{"compound": "PtTe (platinum telluride)", "space_group": "R-3m", "system": "spin-orbit: if heavy", "method": "the bands' velocities (r2SCAN, with PBEsol's spin-orbit correction)", "plasma energy in r2SCAN, with any correction for spin-orbit coupling [eV]": 5.43}
{"compound": "CdTiSiO5", "space_group": "C2/c", "method": "HSE06+D3", "theoretical least direct gap [eV]": 4.38, "theoretical band gap with spin-orbit coupling [eV]": 4.29, "density [g/cm³]": 5.01, "energy above competing phases [meV/atom]": 3}
{"compound": "Al2GeSe4", "space_group": "C2", "method": "r2SCAN+rVV10", "formation energy [eV/atom]": -0.70}
{"compound": "Ti3O3N2", "space_group": "Cmcm", "method": "DFT-r2SCAN", "bulk modulus [GPa]": 198}
{"compound": "K4BeSb2", "space_group": "R-3m", "system": "temperature: 300", "method": "r2SCAN+rVV10", "lattice thermal conductivity along c at 300 K by the Boltzmann equation in r2SCAN [W/(m K)]": 1.14}
{"compound": "AlBiBa2Te3Se2", "space_group": "P21/c", "method": "DFT-r2SCAN", "density [g/cm³]": 5.55, "energy above competing phases [meV/atom]": 35, "cohesive energy [eV/atom]": 3.77}
{"compound": "KScSiS4", "space_group": "C2/m", "method": "HSEsol", "net magnetic moment [μB/atom]": 0.00}
{"compound": "CoCuAl3 intermetallic", "space_group": "P-3m1", "method": "phonons alone in r2SCAN, at 300 K", "mean free path of electrons at 300 K in r2SCAN, with any correction for spin-orbit coupling [nm]": 22.9, "phonon-limited resistivity at 300 K [μΩ cm]": 7.87}
{"compound": "HgGa2GeP4", "space_group": "Pmn21", "system": "temperature: 300, grain: 50", "method": "DFT-HSE06", "lattice thermal conductivity in its best direction at 300 K by the Boltzmann equation in HSE06 [W/(m K)]": 14.49, "mean lattice thermal conductivity with one isotope of each element at 300 K by the Boltzmann equation in HSE06 [W/(m K)]": 13.65, "share of the heat-carrying phonons' scattering that is by four-phonon collisions at 300 K by the Boltzmann equation in HSE06 [%]": 10.2, "free path beyond which half of the heat is carried at 300 K by the Boltzmann equation in HSE06 [nm]": 365.1, "lattice thermal conductivity along a at 300 K by the Boltzmann equation in HSE06 [W/(m K)]": 14.49, "lattice thermal conductivity along b at 300 K by the Boltzmann equation in HSE06 [W/(m K)]": 11.33}
{"compound": "AlS (aluminum monosulfide)", "space_group": "Pnma", "method": "DFT-r2SCAN", "density [g/cm³]": 2.18, "energy above competing phases [meV/atom]": 44, "cohesive energy [eV/atom]": 4.27}
{"compound": "HgIn2Te3Se", "space_group": "P212121", "system": "no spin", "method": "r2SCAN+rVV10", "formation energy [eV/atom]": -0.40}
{"compound": "CaAl2Ge2", "space_group": "Pnma", "method": "DFT-r2SCAN", "net magnetic moment [μB/atom]": 0.00}
{"compound": "Ca4ZnSi7 (calcium zinc silicide)", "space_group": "P-6m2", "method": "DFT-r2SCAN", "density [g/cm³]": 2.85, "energy above competing phases [meV/atom]": 40, "cohesive energy [eV/atom]": 3.96, "states at Fermi level [per eV per atom]": 0.42}
{"compound": "Mg4ThS6", "space_group": "Cmcm", "method": "DFT-r2SCAN", "density [g/cm³]": 4.05, "energy above competing phases [meV/atom]": 33, "cohesive energy [eV/atom]": 4.58}
{"compound": "WOs intermetallic", "space_group": "Pmma", "method": "r2SCAN, from the Fermi surface", "mean plasma frequency [eV]": 6.36}
{"compound": "HfTaN2 (hafnium tantalum nitride)", "space_group": "P63/mmc", "method": "DFT-r2SCAN", "shear modulus [GPa]": 149, "Young's modulus [GPa]": 385}
{"compound": "NiAlSi (nickel aluminum silicide)", "space_group": "P4/nmm", "system": "spin-orbit: if heavy", "method": "phonons alone in r2SCAN, at 300 K", "phonon-limited resistivity at 300 K [μΩ cm]": 9.22, "mean free path of electrons at 300 K in r2SCAN, with any correction for spin-orbit coupling [nm]": 11.6}
{"compound": "CaMn4O5 (calcium manganese oxide)", "space_group": "C2/m", "method": "r2SCAN+U", "density [g/cm³]": 4.91}
{"compound": "K3NaBe2F8 (potassium sodium beryllium fluoride)", "space_group": "P-3m1", "system": "(11-20)-oriented surface", "method": "DFT-r2SCAN", "surface energy [J/m2]": 0.41}
{"compound": "beta-BiI", "space_group": "C2/m", "observed": "volume = 39.78 Å³/atom (diffraction)", "method": "r2SCAN+rVV10", "volume [Å³/atom]": 40.1}
{"compound": "CaBrF (calcium fluorobromide)", "space_group": "R-3m", "method": "r2SCAN+rVV10", "density [g/cm³]": 3.49, "cohesive energy [eV/atom]": 4.76}
{"compound": "Mg2AsN3", "space_group": "Cmc21", "method": "DFT-r2SCAN", "theoretical Kane energy of the transition across the least direct gap [eV]": 3.95}
{"compound": "Be7SiN6", "space_group": "Pmm2", "system": "temperature: 300", "method": "DFT-r2SCAN", "lattice thermal conductivity along c at 300 K by the Boltzmann equation in r2SCAN [W/(m K)]": 25.98}
{"compound": "ThP (thorium monophosphide)", "space_group": "Fm-3m", "observed": "formation enthalpy = -361.3 kJ/mol (298 K, relative to white phosphorus)", "method": "DFT-r2SCAN", "formation energy [eV/atom]": -1.74}